First-principles data

Crystal, Space group, lab value, Method, Volume [Å^3/atom]
ordered InSe₀.₇₅S₀.₂₅, P3m1, -, PET-OMAD-S+D3(BJ) (machine-learned potential), 26.8
RuTiTe, F4̄3m, -, r2SCAN meta-GGA, 18.9
ordered MgI₀.₂₅Br₁.₇₅, Cm, -, DFT (PBEsol), 26.8
δ′-NbN, P63/mmc, volume 10.55 Å³/atom (diffraction), DFT (PBEsol), 10.4